First-principles data

At the r2SCAN meta-GGA level, Al3Au2 (No. 164) shows a volume of 17.7 A^3/atom.

At the GGA-PBEsol level, Pb3Sn3S4Se2 (P3m1) shows a volume of 25.5 A^3/atom.

When unstrained VSe (P63/mmc) is measured, the volume is 16.59 Å³/atom (diffraction). According to r2SCAN meta-GGA, VSe (P63/mmc) (+0.8% uniaxial strain along [1-100]) (remark: not the ground state) has a volume of 19.3 A^3/atom.

At the r2SCAN meta-GGA level, DyCu2Pb (Fm-3m) shows a volume of 18.9 A^3/atom.